Q: What does r2SCAN give for ScCoIrAl in F-43m?
A: The average volume per atom is 14.3 Å3/atom.

Q: What does r²SCAN+U+rVV10 give for RbCaVBr₆ in P312?
A: The average volume per atom is 35.2 Å3/atom.

Q: What does r2SCAN give for La₂Pd₃InSi₄ in P-4m2?
A: The average volume per atom is 19.2 Å3/atom.

In experiments on C4H10N4O2 (P-1), the volume is 8.77 Å³/atom (295 K, diffraction).
Task: estimate the r²SCAN+rVV10 result for C4H10N4O2 in P-1.
Answer: average volume per atom 8.1 Å3/atom

Q: What does r2SCAN give for ZrCuSi in I4/mmm?
A: The average volume per atom is 15.6 Å3/atom.

Task: estimate the r²SCAN+U result for SrLa3Mn4O12 in Im-3m.
Answer: average volume per atom 11.7 Å3/atom

Task: estimate the r2SCAN result for BaYbAgS₃ in C2/m.
Answer: average volume per atom 24.3 Å3/atom

Task: estimate the r²SCAN+rVV10 result for KInNbCl6 in P-31c.
Answer: average volume per atom 29.9 Å3/atom

Q: What does r2SCAN give for ScPt4Al3 in R-3m?
A: The average volume per atom is 15.7 Å3/atom.

Q: What does r²SCAN+U give for MnAlO4 in I41md?
A: The average volume per atom is 9.1 Å3/atom.

Q: What does r2SCAN give for Rb₂TbHoO₄ in P2/m?
A: The average volume per atom is 17.1 Å3/atom.

Task: estimate the r²SCAN+U+rVV10 result for Cs₃AgMn₂Cl₉ in P-3m1.
Answer: average volume per atom 26.3 Å3/atom

In the lab, PbCuVO4(OH) (Pnma) shows a volume of 12.01 Å³/atom (diffraction).
Task: estimate the r²SCAN+U result for mottramite (PbCuVO₄(OH)).
Answer: average volume per atom 12.0 Å3/atom

Q: What does r²SCAN+U give for AcMn₂PaO₈ in I-4?
A: The average volume per atom is 13.4 Å3/atom.

Q: What does r2SCAN give for Rb₅TlF₆ in C2/m?
A: The average volume per atom is 22.2 Å3/atom.

Q: What does r²SCAN+U give for CeNiPuO6 in P-31c?
A: The average volume per atom is 13.3 Å3/atom.